* NbSe2, two-dimensional crystal, biaxial strain ε_∥ = +1%: DFT (PBE) density of states within about 0.2 eV of the Fermi level 0.930 states/eV per atom, energy relative to the unstrained cell 2.495 meV/atom, mean in-plane stress, positive in tension 1.156 N/m
* orthorhombic Ag3Cd3Sn2 in Pmm2, #25: PBE+D3 density of states within about 0.2 eV of the Fermi level 0.311 states/eV per atom
* rhombohedral Li2Ni3Ga in R-3m, #166, (10-10)-plane biaxial strain: +2%: DFT (PBEsol) density of states within about 0.2 eV of the Fermi level 0.610 states/eV per atom, mean in-plane stress, positive in tension 3.872 GPa
* rhombohedral Hf4TiCN4 in R3m, #160: DFT (PBE) density of states within about 0.2 eV of the Fermi level 0.308 states/eV per atom
* orthorhombic Sn4SiGe5 in Imm2, #44: r2SCAN+D3(BJ)-ATM density of states within about 0.2 eV of the Fermi level 0.050 states/eV per atom
* tetragonal BaIrAgIn2 in I4mm, #107, uniaxial strain ∥ [110]: +1%: DFT (PBEsol) density of states within about 0.2 eV of the Fermi level 0.584 states/eV per atom, energy relative to the unstrained cell 0.222 meV/atom, uniaxial stress, positive in tension 0.366 GPa
* alpha-Al: PBE+D3 density of states within about 0.2 eV of the Fermi level 0.375 states/eV per atom, mean Fermi velocity 14.93 10⁵ m/s, shear modulus (Hill average) 36.61 GPa, Young's modulus (Hill average) 95.93 GPa, Poisson's ratio (Hill average) 0.310, longitudinal speed of sound in a polycrystal 6.902 km/s [measured: shear modulus = 27 GPa (291 K), Young's modulus = 69 GPa (bulk), Poisson's ratio = 0.34 (face-centered cubic), longitudinal speed of sound = 6.42 km/s (polycrystal, 295 K)]
* CrNbTe4, sheet: optB86b-vdW density of states within about 0.2 eV of the Fermi level 0.466 states/eV per atom, spin polarisation near the Fermi level -16.20 %, largest spin moment on one atom 2.682 μB
* hexagonal LaSb2As3 in P-6m2, #187: r2SCAN+D3(BJ) (remark: doubtful) density of states within about 0.2 eV of the Fermi level 0.292 states/eV per atom
* cubic AlCu in Pm-3m, #221: DFT-LDA density of states within about 0.2 eV of the Fermi level 0.299 states/eV per atom, mean Fermi velocity 9.117 10⁵ m/s
* Pb2SnGe in P-4m2, -1% uniaxial strain along [110]: r2SCAN meta-GGA density of states within about 0.2 eV of the Fermi level 0.171 states/eV per atom, mean Fermi velocity 6.643 10⁵ m/s, energy relative to the unstrained cell 0.316 meV/atom, uniaxial stress, positive in tension -0.286 GPa
* fcc Pt: DFT (PBEsol) density of states within about 0.2 eV of the Fermi level 1.821 states/eV per atom, mean Fermi velocity 4.252 10⁵ m/s
* Si3C2Ge in I-4m2, -1.6% uniaxial strain along [110]: DFT (PBEsol) density of states within about 0.2 eV of the Fermi level 0.195 states/eV per atom
* trigonal TiPt2Se6 in P-3m1, #164, (0001)-plane biaxial strain: +2.4%: PBE+D3(BJ) (remark: doubtful: the average over energy may be far from the value at the Fermi level itself, and can even change the other way) density of states within about 0.2 eV of the Fermi level 0.307 states/eV per atom
* HfNbN2 in P-6m2: DFT (PBEsol) density of states within about 0.2 eV of the Fermi level 0.344 states/eV per atom, mean Fermi velocity 4.610 10⁵ m/s
* monoclinic Ti2V2Si3Ge in Pm, #6, ε = +2% along [010], all other strain components zero: r2SCAN meta-GGA density of states within about 0.2 eV of the Fermi level 0.655 states/eV per atom, energy relative to the unstrained cell 4.637 meV/atom, uniaxial stress, positive in tension 5.231 GPa